First-principles data

Formula & Symmetry & Case & Theory & Remark & Result & experiment \\
\hline
simple cubic Sb & - & - & PET-OMAD-S (machine-learned potential) & - & volume 28.7 Å^3/atom & volume 31.55 Å³/atom (diffraction) \\
NaGe6 & #63 & - & DFT (r2SCAN) & - & formation energy per atom 0.02 eV per atom & - \\
AmNTe & P4/nmm & - & rVV10 & - & DOS near EF (about ±0.2 eV) 0.934 states/eV per atom; spin polarization near the Fermi level 35.10 %; largest local magnetic moment (spin contribution) 5.432 μ_B & - \\
GaCo2Sc3 & #123 & spin-unpolarized & DFT (r2SCAN) & - & DOS near EF (about ±0.4 eV) 0.569 states/eV per atom & - \\
Sr2TeSe2 & I4/mmm & at 3 GPa & AM05 & - & mh* (harmonic average over directions) 0.463 m_0 & - \\
CrCs2F5 & #123 & - & hybrid DFT (HSE06) & - & largest local magnetic moment (spin contribution) 2.855 μ_B & - \\
cubic TaPb2ScO6 & - & 12 GPa & hybrid DFT (HSE06) & - & calculated energy band gap 3.65 eV & - \\
AuCuRb2Cl2Br4 & #139 & 0.5 GPa & SevenNet-l3i5 (machine-learned potential) & - & volume 30.6 Å^3/atom & - \\
SnPb4S2Se3 & #166 & - & DFT (LDA) & - & volume 26.6 Å^3/atom & - \\
BiPOS2 & P4/nmm & - & DFT (LDA) & - & volume 17.5 Å^3/atom & - \\
V2FeNi3 & P4/mmm & - & DFT-PBEsol & - & unit-cell parameter a 2.479 Å; c lattice constant 10.92 Å; ρ 8.264 g/cm³; average nearest-neighbor distance ⟨dNN⟩ 2.479 Å & - \\
VLaNO & #123 & - & hybrid DFT (HSE06) & - & formation energy per atom -1.78 eV per atom & - \\
Ni4MnY2Sb3 & #115 & - & hybrid DFT (HSE06) & doubtful: it includes the strain energy of another functional's geometry & formation energy per atom -0.71 eV per atom & - \\
YPd4Cu2Ga & R-3m & - & hybrid DFT (HSE06) & doubtful: it includes the strain energy of another functional's geometry & formation energy per atom -0.68 eV per atom & - \\
C16H6S6 & #15 & - & r2SCAN+D3(BJ) & - & volume 12.6 Å^3/atom & volume 12.73 Å³/atom (160 K, diffraction) \\
InHf4C2As & #187 & - & PET-OMat-S (machine-learned potential) & - & G_VRH 91.40 GPa; E_VRH 225.8 GPa; elastic tensor component C11 256.8 GPa; elastic tensor component C12 75.63 GPa; elastic tensor component C13 87.99 GPa; elastic tensor component C33 262.8 GPa & - \\